crystal	space group	system	functional	remark	result	experimental value
Ga3AlP3Sb	Cm, monoclinic	-	GFN1-xTB (tight binding)	-	min. optical phonon freq. at Γ (imag. as negative) 40.10 cm^-1	-
Sc2GaN3	Pmmm	-	r²SCAN	-	mean atomic volume 10.9 Å3/atom	-
Ir3In2Al	P4/mmm, tetragonal	+2.4% biaxial strain in the (001) plane	TM	-	mean atomic volume 15.8 Å3/atom	-
HfTiN	Cmmm, orthorhombic	-	GGA-PBEsol	-	calculated E_g 0.00 eV	-
In3PAs2	I-4m2, tetragonal	-	MS0	-	calculated direct gap E_g,dir 0.247 eV	In3PAs2 (alloy, F-43m): band gap 0.7 eV (0 K, transmission edge and photoluminescence)
CaRuO4F	C2/m	-	GGA-PBEsol	-	electronic density of states near the Fermi level (within about 0.4 eV) 0.494 states/eV per atom; spin polarization ratio near the Fermi energy 39.59 %; maximum local spin moment 0.402 μB	-
HfNbZnC	P-3m1, trigonal	-	HSE06	-	min. optical phonon freq. at Γ (imag. as negative) 53.18 cm^-1	-
TiNb2Ga	P4/mmm	-	r2SCAN+SOC	-	heat of formation -0.29 eV per atom	-
B1 TiC	-	-	GGA-PBEsol	-	electronic density of states near the Fermi level (within about 0.2 eV) 0.149 states/eV per atom; Drude ħω_p (rms average over x, y and z) 3.590 eV; ρ_0λ averaged over transport directions 23.52 10⁻¹⁶ Ω m²; Fermi-surface average of v_F 5.611 10⁵ m/s	-
ordered Sr0.5Ca0.5O2	C2, monoclinic	-3% biaxial strain in the (001) plane	r²SCAN	-	unit-cell parameter a 6.811 Å; lattice parameter b 3.628 Å; lattice constant c 7.362 Å; crystal density 3.931 g cm⁻³; mean NN distance 1.807 Å; shortest center-to-vertex distance in the Sr coordination polyhedron 2.462 Å	-
MgCd2Hg2Se5	I-4m2, tetragonal	-	GGA-PBEsol	without LO-TO splitting	ω_max(Γ) 289 cm^-1	-
Hf2TiCoV4Ge4	Amm2, orthorhombic	at 5 GPa	r²SCAN	-	min. optical phonon freq. at Γ (imag. as negative) -36.67 cm^-1	-
CsVOBrCl3	P1	+2% biaxial strain in the (100) plane, other dimensions held	r2SCAN+D3(BJ)	doubtful	average high-frequency dielectric constant 3.116; mean long-wavelength refractive index 1.765	-
InGaAl2Sb4	P-4m2, tetragonal	-	GGA-PBEsol	-	directional harmonic mean hole mass ⟨1/m_h*⟩⁻¹ 0.087 m_0; shear modulus (VRH average) 27.14 GPa; Young's modulus (Voigt–Reuss–Hill average) 69.13 GPa; elastic constant C11 92.57 GPa; elastic constant C12 22.25 GPa	-
Bi2CuO4	P4/ncc, tetragonal	-	SevenNet-0 (machine-learned potential)	not the ground state; without LO-TO splitting	ω_max(Γ) 494 cm^-1	Bi2CuO4 (P4/ncc): highest zone-centre phonon 589 cm⁻¹ (film, 700 nm, 295 K, Raman)
ordered BeS0.2Se0.8	R3m, rhombohedral	-	r²SCAN	without LO-TO splitting	ω_max(Γ) 612 cm^-1	-
Ag2B	P63/mmc, hexagonal	-	HSE06	-	B_0 105 GPa	-
Bi2O2Se	I4/mmm, tetragonal	at 2.5 GPa	GGA-PBEsol	-	shear modulus (VRH average) 41.58 GPa; Young's modulus (Voigt–Reuss–Hill average) 109.6 GPa; elastic constant C11 178.6 GPa; elastic constant C12 90.79 GPa; elastic constant C13 58.00 GPa	Bi2O2Se (I4/mmm) at ambient pressure: Young's modulus 59.9 GPa
CsHF	C2/m, monoclinic	at 3 GPa	SOGGA	-	mean atomic volume 18.5 Å3/atom	-
RbMgAs	P4/nmm, tetragonal	-	BLYP	-	calculated E_g 0.83 eV	-
ordered Mg0.25Cd0.75Te	Amm2, orthorhombic	-	GGA-PBEsol	without LO-TO splitting	ω_max(Γ) 250 cm^-1	-
C2BiO3	C2/m	-2.4% biaxial strain in the (100) plane	HSE06+D3	-	calculated direct gap E_g,dir 3.817 eV; ΔE vs. the undeformed cell 8.553 meV/atom; half-trace of the in-plane stress tensor (compression negative) -3.805 GPa	-
1T-PdSe2	-	at 15 GPa	LDA	-	electronic density of states near the Fermi level (within about 0.2 eV) 0.400 states/eV per atom; Fermi-surface average of v_F 6.492 10⁵ m/s	-
A15 Nb3Si	Pm-3n	+1% uniaxial strain along [110]	GGA-PBEsol	-	mean atomic volume 16.3 Å3/atom	unstrained Nb3Si (Pm-3m): volume 18.79 Å³/atom (diffraction)
Cd3HgSb4As4	R3m, rhombohedral	+3% biaxial strain in the (0001) plane	r2SCAN+D3(BJ)+SOC	doubtful	ΔE vs. the undeformed cell 11.13 meV/atom	-
CdSiP2	I-42d	-	r²SCAN	-	average high-frequency dielectric constant 9.607; mean long-wavelength refractive index 3.100	refractive index 3.11 (at 1064 nm, along c, quoted index for the pump beam)
GeSe2	Fdd2	-	GGA-PBEsol	-	mean atomic volume 28.9 Å3/atom	-
PbGeAs2	I-42d	-	r²SCAN	doubtful: differences from other cells or methods may come from unequal k-meshes, smearings or other settings; without LO-TO splitting	ω_max(Γ) 268 cm^-1	-
ZrTiZn10	C2/m	-	r2SCAN+SOC	-	mean atomic volume 15.1 Å3/atom	-
HfZr2N	C2	-	HSE06	-	electronic density of states near the Fermi level (within about 0.2 eV) 0.232 states/eV per atom	-
Ca2Au	I4/mmm, tetragonal	on the lattice of Ca2Rh	HISS	-	calculated E_g 0.00 eV	-
beta-Al2TiO5	-	+2.4% uniaxial strain along [010]	B1WC	-	calculated E_g 4.55 eV	-